Computed values

compound  symmetry  case  experimental value  functional  remark  result
La2WMoN6  Pmm2  -2.4% [010] uniaxial strain  -  RPBE  -  DOS within ~0.2 eV of EF 0.089 states/eV per atom
LiBiNb2O6  P4/mmm  -  -  SevenNet-l3i5 (machine-learned potential)  without LO-TO splitting  highest-frequency Γ mode without LO–TO splitting 709 1/cm
Mg6ZnSe7  R-3m  -  -  PBEsol  -  direction-averaged hole mass mh (harmonic mean) 0.653 m0
Ni8GeSi7  Pm  -  -  LDA  doubtful: it includes the strain energy of another functional's geometry  enthalpy of formation -0.5 eV atom⁻¹
Mn2FeCoNi12  I4/mmm  -  -  WC  -  total magnetic moment per atom 1.2 Bohr magnetons per atom
Li2As3  C2/m  -  -  PBE+D3(BJ)  -  volume per atom 21 A^3/atom
Ru2CoNiSi8  Cm  +2% [010] uniaxial strain  -  PBE  -  DOS within ~0.4 eV of EF 0.318 states/eV per atom
GaSc3N4  P-43m  -  -  revPBE  without LO-TO splitting  highest-frequency Γ mode without LO–TO splitting 607 1/cm
MnFePd3Ni3  Pmmm  +1.6% [010] uniaxial strain  -  PBEsol  -  total magnetic moment per atom 1.2 Bohr magnetons per atom
Fe2Ni  P-3m1  +1.5% biaxial strain in the (10-10) plane  -  MEAM (force field)  -  E(ε) − E(0) 4.224 meV/atom; ⟨σ∥⟩ (tension positive) 3.844 GPa
Ge5Si3  P3m1  -  -  PBE  -  frequency of the lowest Γ-point optical mode (negative values denote imaginary frequencies) 51.77 1/cm
InVCSn  P3m1  1 GPa  -  PBE  -  total magnetic moment per atom 0.1 Bohr magnetons per atom
Ga5AlN4As2  P3m1  strained +2.25% in shear between [0001] and [1-100]  -  r2SCAN  -  E(ε) − E(0) 1.267 meV/atom; shearing stress (τ) 1.236 GPa
CoNi11O16  P-4m2  -  -  PBE+U  -  a 5.852 Å; cell length c 8.251 Å
HfSi5C6  P3m1  -  -  PBEsol  -  enthalpy of formation -0.2 eV atom⁻¹
LaYCo4Au4As4  Pm  -  -  LDA  -  DOS within ~0.4 eV of EF 0.784 states/eV per atom; max. atomic spin moment ms 0.001 μB
SnGe3Si2N8  Pm  (010)-plane biaxial strain: +1%, cell clamped out of plane  -  PBE  -  average nearest-neighbor distance 1.821 Å; shortest bond length from Ge to its first coordination sphere 1.859 Å; maximum distance from Ge to its first-shell neighbors 1.903 Å
wurtzite MgO  -  strained +1.8% in shear between [1-100] and [0001]  unstrained MgO (rocksalt, Fm-3m): band gap 7.67 eV (direct)  GW (G0W0 from PBE)  -  theoretical VBM–CBM gap 5.5 eV
Ni2InAl  P4/mmm  -  -  LDA  without LO-TO splitting  highest-frequency Γ mode without LO–TO splitting 279 1/cm
MgGeO3  P4mm  1.5 GPa  -  r2SCAN  -  effective mass of electrons 0.26 m0
W2MoS6  P3m1  -  -  GFN1-xTB (tight binding)  doubtful: it relaxed to a cell whose proportions differ from the given one's by over 8%  volume per atom 17 A^3/atom
Mg4S3Te  Pm  +0.75% [010] uniaxial strain  -  PBEsol  -  volume per atom 25 A^3/atom
cubic HgF2  -  5 GPa  HgF2 (Fm-3m) at ambient pressure: volume 14.17 Å³/atom (diffraction)  PBEsol  -  volume per atom 14 A^3/atom
Al4PAsSb2  Cm  -  -  r²SCAN+rVV10  -  effective mass of electrons 0.34 m0
Mn2Ir4HgGe  R-3m  -3% biaxial strain in the (0001) plane  -  r2SCAN  -  total magnetic moment per atom 1.0 Bohr magnetons per atom
WMo3S8  -  2D slab, uniaxial ε = +3% along the shortest lattice translation  -  PBE  -  direction-averaged hole mass mh (harmonic mean) 2.174 m0
Sc2SSe2  P-6m2  -  -  PBE  -  enthalpy of formation -1.5 eV atom⁻¹
B2 VRu  -  -  -  r2SCAN  -  bulk modulus B0 274 GPa
ZnIn2Se4  Fmm2  -  ZnIn2Se4 (I-4): volume 26.60 Å³/atom (diffraction)  PBEsol  -  volume per atom 26 A^3/atom
Pt2SbAs  P-6m2  -2% isotropic strain within the (0001) plane  -  r2SCAN  doubtful: the average over energy may be far from the value at the Fermi level itself, and can even change the other way  DOS within ~0.2 eV of EF 0.471 states/eV per atom
TaPtGe  P4/nmm  -  -  PBE  -  DOS within ~0.2 eV of EF 0.673 states/eV per atom
Rb2Fe2Si2O7  P-31m  -  -  PBE+U  -  max. atomic spin moment ms 3.780 μB